Calculated properties

Formula & System & Functional & Result & lab value \\
\hline
Ru-Ni compound RuNi & (101) surface slab, approximately 8 Å thick, {111} in cubic notation & PBE & cell length a 2.595 Å; b-axis lattice constant 4.494 Å; mean nearest-neighbour (NN) spacing 2.496 Å; geometric thickness (center to center of the outermost atoms) 6.378 Å & - \\
delta-HfN & - & PBEsol & V/N 11.4 Å^3/atom & volume 11.53 Å³/atom (diffraction) \\